## tetragonal K3La2Ir2O12 (P-4)
DFT (r2SCAN) results
atomic volume: 16.1 Å³ per atom

## tetragonal MgNiSi (P4/nmm)
DFT (r2SCAN) results
magnetization M: 0.00 Bohr magnetons per atom

## Cs2PtSe4 (C2/m)
r2SCAN+rVV10 results
ΔH_f: -0.86 eV per atom

## LaIrGa2 (Cmcm)
DFT (r2SCAN) results
atomic volume: 20.4 Å³ per atom

## α-MnTe (P63/mmc)
r2SCAN linear response, Monte Carlo results
AFM transition temperature T_N from linear-response J_ij: 388 K
experiment: Néel temperature 310 K (susceptibility maximum)

## tetragonal CsClO4 (cesium perchlorate) (P4/nbm)
DFT (r2SCAN) results
mass density: 3.29 g/cm³
signed distance to the hull of all other phases (positive above): 48 meV atom⁻¹
atomization energy per atom: 2.94 eV per atom
experiment: CsClO4 (Pnma): density 3.317 g/cm³ (277 K)

## cubic Li4CrO5 (F-43m)
r2SCAN+U results
atomic volume: 12.9 Å³ per atom

## rhombohedral Cs2YAlF6 (R3m)
DFT (r2SCAN) results
mass density: 3.00 g/cm³
atomization energy per atom: 4.69 eV per atom

## monoclinic SrGdCrO4 (C2/m)
DFT (r2SCAN) results
mass density: 6.70 g/cm³
signed distance to the hull of all other phases (positive above): 3 meV atom⁻¹
atomization energy per atom: 6.06 eV per atom

## tetragonal CsLi5S3 (P4/nmm)
DFT-PBE results
calculated bandgap: 1.98 eV

## anti-PbCl2-type caesium selenide
DFT (r2SCAN) results
ΔH_f: -1.28 eV per atom

## monoclinic KEuPO4 (P21/m)
r2SCAN+rVV10 results
remark: the magnetic order is undecided
site magnetic moment (max.): 6.75 μ_B
magnetization: 0.75 T
E(lowest non-FM order) − E(FM): 0.0 meV per magnetic atom

## orthorhombic La2CrO6 (Ccce)
hybrid DFT (HSE06) results
calculated bandgap: 3.13 eV
experiment: La2CrO6 (C2/c): band gap 2.39 eV (powder, diffuse reflectance absorption edge)

## Ba2ZnBi2 (Ibam)
DFT-PBE results
ΔH_f: -0.77 eV per atom

## rock-salt thulium nitride
DFT (r2SCAN) results
atomic volume: 13.7 Å³ per atom
experiment: volume 13.90 Å³/atom (diffraction)

## monoclinic CsCr5S8 (C2/m)
a test of r2SCAN's magnetic order (no splitting calculated) results
average altermagnetic splitting ⟨ΔE⟩ from HSE06: 0.000 eV